* ScNiP (Pnma): r²SCAN V/N 13.8 Å³ per atom
* orthorhombic AlMg₂SbN₄ (Pmn2₁, orthorhombic): r²SCAN V/N 12.5 Å³ per atom
* trigonal Cd₃Mg₅Cu₂I₁₈ (P321, trigonal): r2SCAN+rVV10 V/N 33.9 Å³ per atom
* tetragonal Mn₂Cr₃Li₁₃Si₁₀HF₁₀ (P4mm, tetragonal): r²SCAN V/N 10.1 Å³ per atom
* orthorhombic Nb₅Ti₂B (Cmcm, orthorhombic): r²SCAN V/N 16.1 Å³ per atom
* monoclinic RuP₄: r²SCAN V/N 15.5 Å³ per atom [observed: RuP4 (P-1): volume = 15.44 Å³/atom (diffraction)]
* WSiO5 (C2/c): r2SCANh V/N 12.5 Å³ per atom
* orthorhombic Cu₈GeTeS₅ (Pmn2₁, orthorhombic): r²SCAN V/N 16.7 Å³ per atom
* tetragonal Pt₄ZnS₅ (I-4m2, tetragonal): r²SCAN V/N 18.9 Å³ per atom
* trigonal AlZnMgBiTe₂ (P3m1, trigonal): r2SCAN+rVV10 V/N 31.1 Å³ per atom
* Bi2PtAuO7 (Imma): r²SCAN V/N 13.2 Å³ per atom
* Fe5F18 (P-31m): r2SCAN+U V/N 16.2 Å³ per atom
* Ba2AgSc2Ge2VO12 (I41/acd): r²SCAN V/N 13.9 Å³ per atom
* rhombohedral LaCa₂Na₅N₂ (R-3m, rhombohedral): vdW-DF-cx V/N 29.2 Å³ per atom
* orthorhombic Al₂S₃ (Cmc2₁, orthorhombic): r2SCAN+rVV10 V/N 21.7 Å³ per atom
* triclinic Sn₆Cu₆Pb₃Sr₃Ba₆Sb₂S₃₂ (P1, triclinic): HSE06 V/N 25.8 Å³ per atom
* trigonal LiSi₅C₅ (P3m1, trigonal): r²SCAN V/N 10.9 Å³ per atom
* trigonal ordered Sn₀.₇₅Ge₀.₂₅S₂ (P-3m1, trigonal): HSE06+D3 V/N 21.0 Å³ per atom
* SrZn(CN2)2 (Ccce): HSEsol V/N 12.5 Å³ per atom
* orthorhombic GePS (Pnma, orthorhombic): r²SCAN V/N 27.5 Å³ per atom
* tetragonal Hg₃AgCl₃ (P4/mmm, tetragonal): HSEsol V/N 28.9 Å³ per atom
* trigonal Sn₂PtS₆ (P-31m, trigonal): HSE06+D3 V/N 20.7 Å³ per atom
* rhombohedral SnAlGeSb (R3m, rhombohedral): r2SCAN+rVV10 V/N 28.8 Å³ per atom
* antifluorite Be₂Si, nonmagnetic calculation: r²SCAN V/N 12.3 Å³ per atom
* orthorhombic SiS (Cmc2₁, orthorhombic): r2SCAN+D4 V/N 22.3 Å³ per atom
* RhAsSe (Pmn21): r2SCAN+rVV10 V/N 18.1 Å³ per atom
* Y2Ti3O9 (P212121): r²SCAN V/N 11.7 Å³ per atom
* V-phase AlSc₂Si₂: r²SCAN V/N 17.3 Å³ per atom
* AgTe7 (C2): r2SCAN+rVV10 V/N 32.5 Å³ per atom
* orthorhombic Cu₂Y₂Ge₃ (Cmcm, orthorhombic): r²SCAN V/N 18.2 Å³ per atom
* trigonal Cu₂Te (P-3m1, trigonal): r2SCAN+rVV10 V/N 18.7 Å³ per atom
* BeSi7B55As7 (P1): r2SCAN+rVV10 V/N 9.8 Å³ per atom